Q: What does r2SCAN+U give for PbZnIn4V6O24 (C2/m)?
A: The volume is 13.4 Å³ per atom.

Task: estimate the r2SCAN result for cubic TlPaO3 (Fd-3m, no. 227).
Answer: volume 19.0 Å³ per atom

Task: estimate the r2SCAN+rVV10 result for Sr3GeO (Pnma).
Answer: volume 25.5 Å³ per atom
As measured, it has a volume of 25.73 Å³/atom (diffraction).

Task: estimate the r2SCAN result for hexagonal Ni2Pt2As5 (P-6m2, no. 187).
Answer: volume 17.1 Å³ per atom

Q: What does r2SCAN give for monoclinic Sn3GeO8 (C2/c, no. 15)?
A: The volume is 11.1 Å³ per atom.

Q: What does r2SCAN+rVV10 give for hexagonal Cs5AgP2 (P6_3/mmc, no. 194)?
A: The volume is 39.8 Å³ per atom.

Q: What does r2SCAN+U give for Ni6Al2O9 (P-31m)?
A: The volume is 9.2 Å³ per atom.

Q: What does r2SCAN give for cubic MgZrZn4 (F-43m, no. 216)?
A: The volume is 16.3 Å³ per atom.